Simulation summary

## rock-salt zirconium(III) nitride, at p = 5 GPa
GGA-PBE results
DOS near EF (about ±0.2 eV): 0.334 states/eV per atom
mean carrier speed at the Fermi energy: 10.16 10⁵ m/s
ħω_p (directional average): 8.812 eV
⟨ρλ⟩ (orientational average): 6.670 10⁻¹⁶ Ω m²
lab value: ZrN (Fm-3m): plasma energy 8.07 eV (at room temperature, by spectroscopic ellipsometry, on an epitaxial film)

## trigonal TiSSe in #156
PBE+D3(BJ) results
C13: 14.81 GPa
C33: 52.47 GPa
C44: 19.91 GPa

## VSn3S6Se2 in P2/m, -1.6% biaxial strain in the (001) plane
PBE+D3(BJ) results
net magnetization: 0.07 μ_B/atom

## trigonal barium metaantimonate in #162
GGA-PBE results
theoretical direct gap Eg,dir: 3.269 eV

## tetragonal ordered Mg0.8Zn0.2Se in #87
PBE+D3(BJ) results
bulk modulus B: 67 GPa

## hexagonal Y2MoN2O2 in #187, at p = 2.5 GPa
GGA-PBE results
volume per atom: 13.6 Å³ per atom

## Ge3SiO8 in P2, +1.5% uniaxial strain along [100]
GGA-PBE results
volume per atom: 9.2 Å³ per atom

## cubic Cs2TlFeF6 in #225
GGA-PBEsol results
net magnetization: 0.50 μ_B/atom

## monoclinic Hf2ZrGeSi2N8 in #5
GGA-PBEsol results
remark: doubtful
hole effective mass (harmonic mean over directions): 1.389 m₀

## ringwoodite (dimagnesium silicate), shear strain of +1.8% between the [001] and [110] directions
GGA-PBE results
remark: without LO-TO splitting
highest phonon wavenumber at q = 0 (without LO–TO splitting): 793 cm⁻¹
lab value: unstrained Mg2SiO4 (Fd-3m): highest zone-centre phonon 834 cm⁻¹ (Raman)

## B2 LaMg in Pm-3m
PBE+D3 results
formation energy per atom: -0.11 eV atom⁻¹
lab value: formation enthalpy -24.3 kJ/mol, or -0.126 eV/atom (298 K)

## orthorhombic ordered Hf0.25Zr0.75O2 in #38, ε_biax = -1% in the (001) plane
GGA-PBE results
distance from Hf to its farthest first-shell neighbor: 2.057 Å
out-of-plane strain normal to (001): 0.450 %

## trigonal ordered Mg0.25Zn0.75O in #156, ε_biax = +2.4% in the (0001) plane
GGA-PBE results
lattice constant a: 3.371 Å
unit-cell parameter c: 10.26 Å
D_calc: 4.676 g/cm3
mean NN distance: 2.018 Å
distance from magnesium to the closest atom in its first coordination shell: 2.010 Å
distance from Mg to its farthest first-shell neighbor: 2.011 Å

## orthorhombic InCuO in #67
GGA-PBE results
volume per atom: 18.8 Å³ per atom

## tetragonal CrTaN2 in #123, ↑↓↑↓ spin stacking of (001) planes
WC results
DOS near EF (about ±0.4 eV): 0.516 states/eV per atom
largest on-site spin moment: 2.268 μ_B

## monoclinic TiSnS4 in #7, ε_biax = -1.2% in the (001) plane
GGA-PBEsol results
distance from Ti to its farthest first-shell neighbor: 2.608 Å
out-of-plane strain normal to (001): 0.991 %